SnSSe (P3m1), constrained to the GeSSe lattice by PBE+D3(BJ) => shear modulus (Hill average) 32.81 GPa, Young's modulus (Hill average) 85.64 GPa, elastic constant C12 63.86 GPa, elastic constant C13 34.75 GPa, elastic constant C33 83.81 GPa
sphalerite (zinc monosulfide), P = 4 GPa by DFT (r2SCAN) => volume 19 Å³/atom [measured: ZnS (F-43m) at ambient pressure: volume 20.51 Å³/atom (diffraction)]